Computed values

compound	space group	system	method	remark	result	experiment
Cs2UO2Br4	C2/m	-	DFT-PBEsol	-	cell parameter a 12.25 Å; length of lattice vector b 7.966 Å; lattice constant c 6.074 Å; crystal density 4.916 g/cc; average nearest-neighbor distance ⟨d<sub>NN</sub>⟩ 2.571 Å; conventional unit cell angle β 102.9 degrees	-
HfZrV<sub>2</sub>Se<sub>8</sub>	P2/m	at 2 GPa	rev-vdW-DF2	-	cell parameter a 6.144 Å; length of lattice vector b 3.553 Å; lattice constant c 11.69 Å; crystal density 6.527 g/cc; average nearest-neighbor distance ⟨d<sub>NN</sub>⟩ 2.579 Å; min. Hf–1NN distance 2.636 Å	-
Ti<sub>2</sub>CoNiSi<sub>2</sub>	R3m	-	DFT-r2SCAN	-	cell parameter a 3.854 Å; lattice constant c 20.29 Å; crystal density 5.145 g/cc; average nearest-neighbor distance ⟨d<sub>NN</sub>⟩ 2.347 Å; min. Ni–1NN distance 2.351 Å; maximum first-shell bond length around nickel 2.387 Å	-
Sc<sub>4</sub>NO<sub>3</sub>	Pm-3m	-	DFT-r2SCAN	-	cell parameter a 4.454 Å; crystal density 4.544 g/cc; average nearest-neighbor distance ⟨d<sub>NN</sub>⟩ 2.227 Å	-
K4TlInCl6	C2/m	+1% biaxial strain in the (010) plane	DFT-HSE06	-	cell parameter a 7.900 Å; length of lattice vector b 13.49 Å; lattice constant c 7.900 Å; crystal density 2.879 g/cc; average nearest-neighbor distance ⟨d<sub>NN</sub>⟩ 3.182 Å; min. Cl–1NN distance 3.166 Å	-
YDS	Fd-3m	-	DFT-r2SCAN	-	cell parameter a 9.618 Å; crystal density 5.166 g/cc; average nearest-neighbor distance ⟨d<sub>NN</sub>⟩ 1.896 Å; min. Y–1NN distance 2.082 Å; maximum first-shell bond length around yttrium 2.082 Å	Y2Si2O7 (phase not stated): density = 4.06 g/cm³
GeSi2O6	C222	+1.6% biaxial strain in the (001) plane	DFT-r2SCAN	-	cell parameter a 5.201 Å; length of lattice vector b 9.170 Å; lattice constant c 5.544 Å; crystal density 2.824 g/cc; average nearest-neighbor distance ⟨d<sub>NN</sub>⟩ 1.627 Å; min. Si–1NN distance 1.612 Å	-
InAl2P3	C2/m	at 1.5 GPa	DFT-r2SCAN	-	cell parameter a 13.46 Å; length of lattice vector b 3.915 Å; lattice constant c 11.26 Å; crystal density 3.280 g/cc; average nearest-neighbor distance ⟨d<sub>NN</sub>⟩ 2.312 Å; min. In–1NN distance 2.543 Å	-
Cu<sub>12</sub>Zn<sub>3</sub>Sn	P4/mmm	at 16 GPa	DFT-r2SCAN	-	cell parameter a 3.611 Å; lattice constant c 14.00 Å; crystal density 9.803 g/cc; average nearest-neighbor distance ⟨d<sub>NN</sub>⟩ 2.488 Å; min. Zn–1NN distance 2.475 Å; maximum first-shell bond length around zinc 2.553 Å	-
MgMnTeO<sub>6</sub>	P312	at 6 GPa	DFT-PBEsol	not the ground state	cell parameter a 4.929 Å; lattice constant c 4.410 Å; crystal density 5.420 g/cc; average nearest-neighbor distance ⟨d<sub>NN</sub>⟩ 1.910 Å; min. Mg–1NN distance 2.099 Å; maximum first-shell bond length around magnesium 2.099 Å	-
orthorhombic MnCoSi	-	+3% biaxial strain in the (001) plane	DFT-PBEsol	-	cell parameter a 5.787 Å; length of lattice vector b 3.723 Å; lattice constant c 6.652 Å; crystal density 6.580 g/cc; average nearest-neighbor distance ⟨d<sub>NN</sub>⟩ 2.317 Å; min. Si–1NN distance 2.232 Å	MnCoSi (Pnma): a = 5.863, b = 3.689, c = 6.859 Å (polycrystal, 295 K, X-ray diffraction, on the paper's own axes)
Sn2ZnCdTe4	P3m1	+2% biaxial strain in the (0001) plane	r²SCAN+rVV10	-	cell parameter a 4.418 Å; lattice constant c 16.89 Å; crystal density 5.385 g/cc; average nearest-neighbor distance ⟨d<sub>NN</sub>⟩ 2.788 Å; min. Te–1NN distance 2.634 Å; maximum first-shell bond length around tellurium 2.963 Å	-
MnP-type ruthenium monophosphide	-	at 4 GPa	DFT-r2SCAN	-	cell parameter a 5.495 Å; length of lattice vector b 3.144 Å; lattice constant c 6.122 Å; crystal density 8.292 g/cc; average nearest-neighbor distance ⟨d<sub>NN</sub>⟩ 2.325 Å; min. P–1NN distance 2.325 Å	RuP (Pnma) at ambient pressure: density = 8.194 g/cm³ (x-ray); RuP (orthorhombic Pnma): a = 5.524, c = 6.128 Å (300 K, powder XRD, on the paper's own axes)
CdSiN2	I-42d	+1.2% biaxial strain in the (001) plane	DFT-HSE06	-	cell parameter a 4.852 Å; lattice constant c 8.042 Å; crystal density 5.911 g/cc; average nearest-neighbor distance ⟨d<sub>NN</sub>⟩ 1.885 Å; min. Cd–1NN distance 2.294 Å; maximum first-shell bond length around cadmium 2.294 Å	-
Sc4RhCu2In	R-3m	-	DFT-r2SCAN	-	cell parameter a 4.698 Å; lattice constant c 23.03 Å; crystal density 5.937 g/cc; average nearest-neighbor distance ⟨d<sub>NN</sub>⟩ 2.772 Å; min. Cu–1NN distance 2.780 Å; maximum first-shell bond length around copper 3.405 Å	-
LaRu<sub>2</sub>Si	Cmcm	at 16 GPa	DFT-r2SCAN	-	cell parameter a 4.184 Å; length of lattice vector b 15.75 Å; lattice constant c 4.206 Å; crystal density 8.845 g/cc; average nearest-neighbor distance ⟨d<sub>NN</sub>⟩ 2.500 Å; min. Si–1NN distance 2.353 Å	-
CsRbNbCl<sub>4</sub>Br<sub>2</sub>	I-4m2	+3% uniaxial strain along [001]	DFT-r2SCAN	-	cell parameter a 7.309 Å; lattice constant c 10.68 Å; crystal density 3.568 g/cc; average nearest-neighbor distance ⟨d<sub>NN</sub>⟩ 2.730 Å; min. Cs–1NN distance 3.655 Å; maximum first-shell bond length around cesium 3.720 Å	-
TaVPd<sub>10</sub>	C2/m	-	DFT-r2SCAN	-	cell parameter a 7.871 Å; length of lattice vector b 7.871 Å; lattice constant c 6.134 Å; crystal density 11.96 g/cc; average nearest-neighbor distance ⟨d<sub>NN</sub>⟩ 2.720 Å; conventional unit cell angle β 108.7 degrees	-
wurtzite cadmium(II) oxide	-	-	DFT-PBEsol	-	cell parameter a 3.635 Å; lattice constant c 5.669 Å; crystal density 6.574 g/cc; average nearest-neighbor distance ⟨d<sub>NN</sub>⟩ 2.189 Å; min. O–1NN distance 2.189 Å; maximum first-shell bond length around oxygen 2.213 Å	CdO (rock-salt, Fm-3m): density = 8.15 g/cm³
RbNa<sub>2</sub>ReO<sub>4</sub>	I-4	-	DFT-HSE06	-	cell parameter a 5.755 Å; lattice constant c 8.228 Å; crystal density 4.651 g/cc; average nearest-neighbor distance ⟨d<sub>NN</sub>⟩ 2.088 Å	-
NbSn<sub>2</sub>	Fddd	at 2 GPa	DFT-r2SCAN	-	cell parameter a 5.651 Å; length of lattice vector b 9.834 Å; lattice constant c 19.09 Å; crystal density 8.272 g/cc; average nearest-neighbor distance ⟨d<sub>NN</sub>⟩ 2.877 Å; min. Sn–1NN distance 2.854 Å	NbSn2 (Fddd): a = 5.626, b = 9.874, c = 19.116 Å (diffraction, on the paper's own axes); NbSn2 (Fddd) at ambient pressure: density = 8.08 g/cm³
carbon ditelluride	Cmce	at 4 GPa	r²SCAN+D3(BJ)	-	cell parameter a 5.977 Å; length of lattice vector b 5.798 Å; lattice constant c 8.759 Å; crystal density 5.847 g/cc; average nearest-neighbor distance ⟨d<sub>NN</sub>⟩ 1.917 Å; average distance from the Te site to the atoms in its nearest-neighbour shell 1.917 Å	-
Cd4ZnHgSe5Te	Cm	-3% uniaxial strain along [001]	DFT-HSE06	-	cell parameter a 16.28 Å; length of lattice vector b 4.379 Å; lattice constant c 10.05 Å; crystal density 5.947 g/cc; average nearest-neighbor distance ⟨d<sub>NN</sub>⟩ 2.612 Å; min. Hg–1NN distance 2.660 Å	-
Ce<sub>2</sub>CoIr<sub>3</sub>B<sub>4</sub>C<sub>2</sub>	C222	-	DFT-r2SCAN	-	cell parameter a 5.354 Å; length of lattice vector b 10.29 Å; lattice constant c 5.357 Å; crystal density 11.06 g/cc; average nearest-neighbor distance ⟨d<sub>NN</sub>⟩ 1.922 Å	-
HgVS<sub>2</sub>	Pmc2<sub>1</sub>	no spin	rVV10	-	cell parameter a 9.036 Å; length of lattice vector b 3.211 Å; lattice constant c 5.622 Å; crystal density 6.428 g/cc; average nearest-neighbor distance ⟨d<sub>NN</sub>⟩ 2.483 Å	-
Hf<sub>5</sub>Zr<sub>3</sub>N<sub>8</sub>	P2/m	-2.25% biaxial strain in the (001) plane	DFT-r2SCAN	-	cell parameter a 5.448 Å; length of lattice vector b 3.133 Å; lattice constant c 10.84 Å; crystal density 11.64 g/cc; average nearest-neighbor distance ⟨d<sub>NN</sub>⟩ 2.229 Å; min. Hf–1NN distance 2.211 Å	-
C2H6Cd	P21/c	at 4 GPa	r²SCAN+D3(BJ)	-	cell parameter a 6.480 Å; length of lattice vector b 7.212 Å; lattice constant c 6.886 Å; crystal density 3.231 g/cc; average nearest-neighbor distance ⟨d<sub>NN</sub>⟩ 1.202 Å; min. H–1NN distance 1.085 Å	-
BaTlO<sub>6</sub>I	P312	-	DFT-HSE06	-	cell parameter a 5.550 Å; lattice constant c 5.603 Å; crystal density 6.273 g/cc; average nearest-neighbor distance ⟨d<sub>NN</sub>⟩ 2.010 Å	-
Zr<sub>3</sub>NbGa<sub>2</sub>C<sub>2</sub>	P-3m1	-	DFT-r2SCAN	-	cell parameter a 3.280 Å; lattice constant c 27.97 Å; crystal density 6.755 g/cc; average nearest-neighbor distance ⟨d<sub>NN</sub>⟩ 2.427 Å	-
LiHf<sub>2</sub>Cl<sub>6</sub>	P-31m	at 1 GPa	DFT-r2SCAN	-	cell parameter a 5.963 Å; lattice constant c 6.152 Å; crystal density 5.053 g/cc; average nearest-neighbor distance ⟨d<sub>NN</sub>⟩ 2.491 Å; min. Li–1NN distance 2.479 Å; maximum first-shell bond length around lithium 2.479 Å	-
InAl<sub>5</sub>N<sub>6</sub>	P3m1	-2% biaxial strain in the (0001) plane	DFT-r2SCAN	-	cell parameter a 3.105 Å; lattice constant c 15.62 Å; crystal density 4.250 g/cc; average nearest-neighbor distance ⟨d<sub>NN</sub>⟩ 1.895 Å; min. In–1NN distance 2.051 Å; maximum first-shell bond length around indium 2.184 Å	-
NiPbH<sub>6</sub>	R-3m	-	DFT-HSE06	-	cell parameter a 4.625 Å; lattice constant c 11.82 Å; crystal density 6.186 g/cc; average nearest-neighbor distance ⟨d<sub>NN</sub>⟩ 1.625 Å; min. Ni–1NN distance 1.488 Å; maximum first-shell bond length around nickel 1.488 Å	-